cubic BaF2 (Fm-3m) by WC → calculated min. direct gap 6.936 eV [experiment: smallest direct gap 11.0 eV (far-UV reflectance)]
C (Fd-3m) by PBE → Hill-averaged Poisson ratio 0.074, Vickers hardness (empirical model) 77.94 GPa, polycrystalline longitudinal sound velocity 17.92 km s⁻¹, S-wave velocity of the polycrystalline material 12.15 km s⁻¹, θD from the mean sound velocity 2208 K [experiment: Poisson's ratio 0.07 (diamond, indenter), Knoop hardness 103 GPa (diamond), longitudinal speed of sound 18.6 km/s (diamond), transverse speed of sound 12.35 km/s (295 K, Voigt-Reuss-Hill average of measured elastic constants), Debye temperature 1850 K (diamond, CVD diamond)]
gamma-titanium aluminide by r2SCAN → V/N 16.1 Å3/atom
rock-salt zirconium monocarbide, biaxially strained by +2.25% in the (001) plane, cell otherwise fixed by rev-vdW-DF2 → DOS within ~0.2 eV of EF 0.155 states/eV per atom, Fermi velocity averaged over the Fermi surface 5.525 10⁵ m/s, ΔE vs. the undeformed cell 22.45 meV atom⁻¹, average in-plane normal stress (+ tensile, − compressive) 11.69 GPa
cubic perovskite cesium calcium fluoride by PBEsol → V/N 18.1 Å3/atom
baddeleyite (zirconium dioxide), under 6 GPa by TASK (remark: doubtful) → electron band mass 1.51 m_0
ordered TiPtGe0.5Si0.5 (P-4m2, No. 115), +6.75% shear deformation between [001] and [110] by GW (G0W0 from PBEsol) → calculated band-gap energy 0.95 eV
B2 ZrRu (Pm-3m, No. 221) by PBEsol → θD from the mean sound velocity 389.0 K